Computed values

Task: estimate the r²SCAN+D4 result for Ga2Te5 in I4/m.
Answer: calculated band gap E_g 1.2 eV
In experiments on Ga2Te5 (I4/m), the smallest direct gap is 1.36 eV (film, optical absorption corrected for scattering).

Q: What does HSE06 give for LiTlMgTe2 in P42/mmc?
A: The calculated band gap E_g is 2.0 eV.

Task: estimate the PBE result for CrCs2I6 in Fm-3m.
Answer: calculated band gap E_g 0.0 eV

Task: estimate the r²SCAN+rVV10 result for Bi2K2NaY in Ibam.
Answer: calculated band gap E_g 1.2 eV

Q: What does HSE06 give for CeO6Zr2 in P42/nmc?
A: The calculated band gap E_g is 3.9 eV.

Task: estimate the HSE06 result for ordered Hg0.5Zn0.5Po in I-42d.
Answer: calculated band gap E_g 0.0 eV

Q: What does HSE06 give for BaO7S2 in C2?
A: The calculated band gap E_g is 7.0 eV.

Task: estimate the HSE06 result for KNa2P2Rb3 in P-4m2.
Answer: calculated band gap E_g 1.5 eV

Task: estimate the r2SCAN result for CoGeZn in Fddd.
Answer: calculated band gap E_g 0.0 eV

Task: estimate the an optimally tuned hybrid with spin-orbit coupling result for BeF6RbSb in P21.
Answer: calculated band gap E_g 9.4 eV

Q: What does HSE06 give for Cu2GeTe3 in Cc?
A: The calculated band gap E_g is 0.4 eV.

Q: What does r²SCAN+rVV10 give for BiCl3Cs4Zn in P3m1?
A: The calculated band gap E_g is 0.0 eV.

Task: estimate the r2SCAN result for Cl6K2Pb in P21/c.
Answer: calculated band gap E_g 2.0 eV

Task: estimate the GW (G0W0@r²SCAN) result for H3ScTe3Y2 in P-6m2.
Answer: calculated band gap E_g 2.1 eV

Q: What does DD-r²SCANH with spin-orbit coupling give for rock-salt AgCl?
A: The calculated band gap E_g is 3.2 eV.
Experimentally, it has a band gap of 3.2 eV (298 K).

Task: estimate the HSE06 result for MgHfS3 in Fddd.
Answer: calculated band gap E_g 2.4 eV

Task: estimate the HSE06 result for O6ThZr2 in C2/c.
Answer: calculated band gap E_g 5.8 eV

Q: What does HSE06 give for CaMnO2 in I41/amd?
A: The calculated band gap E_g is 3.6 eV.

Q: What does HSE06 give for CsYMgTe3 in Cmcm?
A: The calculated band gap E_g is 2.4 eV.

Task: estimate the HSE06 result for AgCuF5 in P-1.
Answer: calculated band gap E_g 1.9 eV

Task: estimate the HSEsol result for Br6Cs2Pd in P-3m1.
Answer: calculated band gap E_g 1.9 eV
Measurements on Br6Cs2Pd (Fm-3m) find a band gap of 1.58 eV (single crystal, diffuse reflectance).

Task: estimate the r2SCAN result for MnNiAs in F-43m.
Answer: calculated band gap E_g 0.0 eV

Task: estimate the r2SCAN result for CsAuHg in Pnma.
Answer: calculated band gap E_g 0.0 eV

Q: What does HSE06 give for LiS2Tb in R-3m (remark: 4f levels left out)?
A: The calculated band gap E_g is 2.7 eV.